Crystal; Space group; Case; Method; Result; experiment
RuPt4NiSi4; Amm2; +0.5% strain applied along the [100] axis; r²SCAN; "lattice constant a 7.382 Å; b 3.175 Å; lattice constant c 12.18 Å; density 12.24 g/cm3; avg. NN distance rNN 2.436 Å; minimum first-shell distance around Ru 2.383 Å"; -
chalcopyrite CuBSe2; -; -; HSE; "lattice constant a 5.322 Å; lattice constant c 9.578 Å; density 5.688 g/cm3; avg. NN distance rNN 2.160 Å; minimum first-shell distance around B 2.078 Å; longest B–X distance (X = first-shell neighbor) 2.078 Å"; -
C18H10Cl2O2S2; P-1; under 0.5 GPa; HSE06+D3; "lattice constant a 3.868 Å; b 8.749 Å; lattice constant c 11.17 Å; density 1.739 g/cm3; avg. NN distance rNN 1.263 Å; minimum first-shell distance around O 1.224 Å"; C18H10Cl2O2S2 (P-1): a = 3.861, b = 8.825, c = 11.232 Å (single crystal, 130 K, single-crystal X-ray diffraction, on the paper's own axes)
CsY2F7; Cmmm; -; HSE; "lattice constant a 7.015 Å; b 11.60 Å; lattice constant c 4.389 Å; density 4.127 g/cm3; avg. NN distance rNN 2.303 Å"; -
Mn2CuF6; P4_2/mnm; -; PBE+U; "lattice constant a 4.844 Å; lattice constant c 9.951 Å"; -
La4GeAsSe2; P2/m; -; GGA-PBEsol; "lattice constant a 7.450 Å; b 4.318 Å; lattice constant c 7.474 Å; density 6.312 g/cm3; avg. NN distance rNN 3.030 Å; conventional-cell β 109.6 deg"; -
ZnHg4Se2Te3; C2/m; -; r²SCAN; "lattice constant a 13.81 Å; b 4.165 Å; lattice constant c 10.27 Å; density 9.068 g/cm3; avg. NN distance rNN 2.821 Å; conventional-cell β 119.2 deg"; -
TiNb3S8; P-3m1; -; r2SCAN+D3(BJ); "lattice constant a 6.744 Å; lattice constant c 5.847 Å; density 4.204 g/cm3; avg. NN distance rNN 2.445 Å; minimum first-shell distance around Ti 2.429 Å; longest Ti–X distance (X = first-shell neighbor) 2.429 Å"; -